BiGaO3 (Pm-3m) by MACE-MPA-0+D3(BJ) (machine-learned potential) -> polycrystalline P-wave velocity 5.728 km s⁻¹, polycrystalline transverse sound velocity 3.020 km s⁻¹, Debye characteristic temperature from elastic data 443.3 K
WS2 (P63/mmc), -2% biaxial strain in the (0001) plane by PET-OMat-S+D3(BJ) (machine-learned potential) (remark: without LO-TO splitting) -> highest optical phonon frequency at Γ 446 cm-1; vs experiment: WS2 (P63/mmc): highest zone-centre phonon 438 cm⁻¹ (at 300 K, by infrared reflectance, on a pressed pellet)
NiPtAg2Cu4 (P4/mmm), -2.4% biaxial strain in the (001) plane by PET-OMAD-S (machine-learned potential) -> volume per atom 12.9 Å³/atom
rutile hafnium oxide by GGA-PBEsol -> mass density 9.446 g/cm^3, ⟨d_NN⟩ 2.076 Å, length of lattice vector a 4.809 Å, c-axis lattice parameter 3.200 Å, mean Hf-site bond distance (CN = 6) 2.077 Å; vs experiment: HfO2 (phase not stated): density 10.2 g/cm³
LiCuB2C2 (Imm2), +0.8% uniaxial strain along [001] by GGA-PBEsol -> d_max from B to its first coordination shell 1.611 Å, strain averaged over the two transverse directions -0.202 %
Sn2Cd4Se3Te3 (Cm) by GGA-PBE -> volume per atom 27.9 Å³/atom
In2GaAs3 (P3m1) by MACE-MPA-0 (machine-learned potential) -> E_form -0.26 eV atom⁻¹
TiTaRuCu (F-43m), at 2 GPa by GGA-PBE -> volume per atom 15.0 Å³/atom